{"compound": "Ba4Sr3MgSi4", "space_group": "Pm", "method": "MACE-MPA-0 (machine-learned potential)", "enthalpy of formation [eV per atom]": -0.34}
{"compound": "Mg2Cu2HfSiO8", "space_group": "C2/m", "method": "HSE06", "remark": "doubtful: it includes the strain energy of another functional's geometry", "enthalpy of formation [eV per atom]": -2.29}
{"compound": "NiCu2Ru6", "space_group": "Immm", "method": "PET-OMat-S (machine-learned potential)", "enthalpy of formation [eV per atom]": 0.14}
{"compound": "Nb2NiPt", "space_group": "C2/m", "method": "PET-OMat-S (machine-learned potential)", "enthalpy of formation [eV per atom]": -0.37}
{"compound": "chalcopyrite zinc silicon arsenide", "method": "PBEsol", "enthalpy of formation [eV per atom]": -0.17, "expt.": "formation enthalpy -92.9 kJ/mol"}
{"compound": "In4Se5S3", "space_group": "Cm", "method": "r²SCAN+D3(BJ)", "enthalpy of formation [eV per atom]": -0.56}
{"compound": "Ba2Mn2Al5In", "space_group": "I4/mmm", "method": "PET-OMat-S (machine-learned potential)", "enthalpy of formation [eV per atom]": -0.18}
{"compound": "Sc3InCr2O12", "space_group": "Amm2", "method": "r²SCAN", "enthalpy of formation [eV per atom]": -2.56}
{"compound": "B20 nickel monosilicide", "method": "r²SCAN", "enthalpy of formation [eV per atom]": -0.37, "expt.": "NiSi (Pnma): formation enthalpy -86.3 kJ/mol, or -0.447 eV/atom"}
{"compound": "ZrTiSi", "space_group": "I4/mmm", "method": "r²SCAN", "enthalpy of formation [eV per atom]": -0.81}
{"compound": "Y3PdPtCd4", "space_group": "Cm", "method": "PBEsol", "enthalpy of formation [eV per atom]": -0.60}
{"compound": "Cu4Ag2PdIn3Sn2", "space_group": "Pm", "method": "r²SCAN", "enthalpy of formation [eV per atom]": 0.02}
{"compound": "HfSbTe4", "space_group": "C2/m", "system": "two-dimensional (2D) nanosheet, 1-layer slab", "method": "optB86b-vdW", "remark": "doubtful: it includes the strain energy of another functional's geometry", "enthalpy of formation [eV per atom]": -0.29}
{"compound": "CaPtPdGa2", "space_group": "P4/nmm", "method": "HSE06", "remark": "doubtful: it includes the strain energy of another functional's geometry", "enthalpy of formation [eV per atom]": -0.93}
{"compound": "PtCu3Al4", "space_group": "Im-3m", "method": "PET-OMat-S (machine-learned potential)", "enthalpy of formation [eV per atom]": -0.39}
{"compound": "Al2AsSb", "space_group": "R-3m", "method": "PBEsol", "enthalpy of formation [eV per atom]": -0.11}
{"compound": "Ta2NbWRu2", "space_group": "Cmmm", "method": "r²SCAN", "enthalpy of formation [eV per atom]": -0.31}
{"compound": "Rb2Cu2ZrS4", "space_group": "C2/m", "method": "SevenNet-l3i5 (machine-learned potential)", "enthalpy of formation [eV per atom]": -1.09}
{"compound": "TaV3Pt8Ni4", "space_group": "I222", "method": "r²SCAN+rVV10", "remark": "doubtful: it includes the strain energy of another functional's geometry", "enthalpy of formation [eV per atom]": -0.48}
{"compound": "monazite-type CaSeO4", "space_group": "P21/c", "method": "r²SCAN+D3(BJ)", "enthalpy of formation [eV per atom]": -1.85, "expt.": "CaSeO4 (phase not stated): formation enthalpy -1120 kJ/mol"}
{"compound": "La3Pt2NiZnSn2", "space_group": "Amm2", "method": "PBEsol", "enthalpy of formation [eV per atom]": -0.88}
{"compound": "BeCdSSe", "space_group": "P3m1", "method": "PET-OMAD-S (machine-learned potential)", "enthalpy of formation [eV per atom]": -0.60}
{"compound": "RhClI2", "space_group": "C2/m", "system": "two-dimensional (2D) nanosheet, 1-layer slab", "method": "MS0", "remark": "doubtful: it includes the strain energy of another functional's geometry", "enthalpy of formation [eV per atom]": -0.59}
{"compound": "HfTi2MoN4", "space_group": "P2/m", "method": "PET-OMat-S (machine-learned potential)", "enthalpy of formation [eV per atom]": -1.39}